Calculated properties

YZrSb (I4/mmm); HSE; density of states within about 0.4 eV of the Fermi energy: 0.781 states/eV per atom
HgZn₄STe₄ (R3m, no. 160), +0.5% uniaxial strain along [1-100]; r²SCAN; unit-cell edge length a: 4.301 Å; c: 52.71 Å; density: 5.948 g cm⁻³; mean nearest-neighbour (NN) spacing: 2.577 Å; minimum first-shell distance around Te: 2.630 Å; distance from Te to its farthest first-shell neighbor: 2.781 Å
GaTeCl (P2₁/m, no. 11); HSE06+D3 (remark: without LO-TO splitting); ω_max(Γ): 402 cm^-1
Sc₂SSe₂ (C2/m, no. 12); r²SCAN; mean atomic volume: 23 Å³ per atom
EuMn₂P₂ (P3̄m1, no. 164); PET-OMat-S (machine-learned potential); frequency of the lowest Γ-point optical mode (negative values denote imaginary frequencies): 128.2 cm^-1
Mg₂Zn₃S₃Se₂ (R3m, no. 160); PET-OMat-S (machine-learned potential); formation energy per atom: -1.0 eV atom⁻¹
molybdenum, +3% uniaxial strain along [001], other dimensions held; EAM (force field); ΔE vs. the undeformed cell: 18.81 meV per atom; uniaxial stress (+ tensile, − compressive): 12.31 GPa
zinc monoxide (P3m1, no. 156), +1.2% biaxial strain in the (0001) plane; Tersoff (force field) (remark: without LO-TO splitting); ω_max(Γ): 652 cm^-1 [experimental value: ZnO (P63mc): highest zone-centre phonon 552 cm⁻¹ (the silent B1 mode, at 10 K, by inelastic neutron scattering, on a single crystal)]